First-principles data

Crystal, Space group, System, Theory, Average volume per atom [Å3/atom], measured
ordered InP0.6As0.4, R3m, "biaxial ε∥ = -2.4%, (0001) plane", PET-OMat-S (machine-learned potential), 27, -
YAlO3, R32, -, PBEsol, 11, YAlO3 (P63/mmc): volume = 12.34 Å³/atom (diffraction)
AuI (gold monoiodide), P42/ncm, -, LDA, 29, volume = 32.48 Å³/atom (diffraction)
B27 iron monoboride, -, "biaxial ε∥ = +1%, (001) plane", PET-OMat-S (machine-learned potential), 8, "unstrained FeB (Pnma): volume = 8.23 Å³/atom (300 K, diffraction)"
Cs3ZnCl5, I4/mcm, -3% [110] uniaxial strain, PBEsol, 33, "unstrained Cs3ZnCl5 (I4/mcm): volume = 34.39 Å³/atom (292 K, diffraction)"
BC8 carbon, -, -, PET-OMat-S (machine-learned potential), 6, "C (Fd-3m): volume = 5.67 Å³/atom (323 K, diffraction)"
MoSSe, P-6m2, -, PBE+D3(BJ), 18, -
ordered MoS1.25Se0.75, Cm, "biaxial ε∥ = -2.4%, (100) plane", PET-MAD-S 1.6+D3(BJ) (machine-learned potential), 18, -
Ti2TaWCo8, R3m, -1% biaxial strain in the (0001) plane, PBE, 12, -
MgCdZn2S4, P3m1, -, MACE-MPA-0 (machine-learned potential), 22, -
ordered Hf0.5Zr0.5O2, P-4m2, "biaxial ε∥ = -0.75%, (001) plane", PET-MAD-S 1.6 (machine-learned potential), 11, -
BaSr3Si4N8, Cm, "biaxial ε∥ = +1.5%, (001) plane", CHGNet 0.3.0 (machine-learned potential), 15, -